We ran DFT (PBE) on InAl2Sb3 [P3m1] and found that its atomic volume is 32.2 A^3/atom.
We ran DFT (r2SCAN) on 2H-AlN (under biaxial strain of +1.2% in the (0001) plane) and found that its atomic volume is 10.6 A^3/atom. In the lab, unstrained AlN (P63mc) shows a volume of 10.43 Å³/atom (diffraction).